Simulation summary

Task: estimate the MACE-MPA-0+D3(BJ) (machine-learned potential) result for rhombohedral BaLa2TiO6 in R3, rhombohedral.
Answer: modulus of rigidity (Hill average) 35.00 GPa, isotropic Young's modulus in the Voigt–Reuss–Hill (VRH) scheme 94.15 GPa, elastic stiffness coefficient c11 196.2 GPa, elastic stiffness coefficient c12 114.4 GPa, elastic stiffness coefficient c13 62.75 GPa and elastic stiffness coefficient c33 109.1 GPa

Q: What does HSE12s give for tetragonal TiVGe in I4/mmm, tetragonal?
A: The volume per atom is 14.7 Å³/atom.

Q: What does HSE give for rhombohedral VPbO2 in R-3m, rhombohedral (+2% uniaxial deformation along [1-100]) (remark: doubtful)?
A: The strain energy is -7.881 meV atom⁻¹.

Experimentally, Pd (Fm-3m) has a volume of 14.71 Å³/atom (diffraction).
Q: What does HSE give for face-centered cubic Pd?
A: The volume per atom is 14.9 Å³/atom.

Q: What does TM give for Sc2Sb2S3Te3 in R-3m (remark: doubtful: it includes the strain energy of another functional's geometry)?
A: The formation energy per atom is -0.98 eV/atom.

Q: What does r²SCAN give for orthorhombic Nb11Os in Immm, orthorhombic?
A: The volume per atom is 17.6 Å³/atom.

Task: estimate the CHGNet 0.3.0 (machine-learned potential) result for Ga5N3As2 in R3m (-2% biaxial strain in the (10-10) plane).
Answer: strain energy 3.946 meV atom⁻¹ and average in-plane stress (tensile positive) -1.878 GPa

Task: estimate the GGA-PBEsol result for rhombohedral GaAlTe3 in R32, rhombohedral.
Answer: elastic stiffness coefficient c33 91.61 GPa, elastic stiffness coefficient c44 11.78 GPa, Poisson's ratio from the Hill-averaged bulk and shear moduli 0.365, polycrystalline longitudinal sound velocity 3.631 km/s, S-wave velocity of the polycrystalline material 1.672 km/s and Debye temperature ΘD from the average sound velocity 187.2 K

Q: What does rVV10 give for trigonal Sn7Ge3PbSi in P3m1, trigonal?
A: The mean density of states in a window of roughly ±0.4 eV centred on EF is 0.119 states/eV per atom.

Task: estimate the HSE result for tetragonal Mg4ZrAg in P4/mmm, tetragonal.
Answer: lowest optical phonon frequency at Γ (imaginary shown as negative) 74.12 cm-1

Task: estimate the vdW-DF result for tetragonal Pb3SnS4 in P4/mmm, tetragonal.
Answer: volume per atom 28.6 Å³/atom

Task: estimate the r2SCAN+SOC result for Ga2S2Te in Cc (+1.5% uniaxial strain along [100]).
Answer: strain energy 0.889 meV atom⁻¹ and uniaxial stress (+ tensile, − compressive) 0.711 GPa

Task: estimate the r²SCAN result for GaAsO3 in R3m.
Answer: ρ_calc 5.135 g/cc, average nearest-neighbor distance 1.828 Å, lattice parameter along the a axis 5.452 Å, cell parameter along the c axis 7.259 Å and average distance from the Ga site to its 6 nearest neighbors 2.028 Å

Task: estimate the HISS result for orthorhombic AgPS in Pnma, orthorhombic (at p = 4.5 GPa).
Answer: theoretical lowest direct bandgap 1.503 eV

Task: estimate the r2SCAN+D3(BJ) result for cubic La3CSb in Pm-3m, cubic (remark: doubtful: it includes the strain energy of another functional's geometry).
Answer: formation energy per atom -0.76 eV/atom

Task: estimate the LDA result for trigonal CdP2O6 in P-31m, trigonal.
Answer: average electron effective mass 0.38 m_e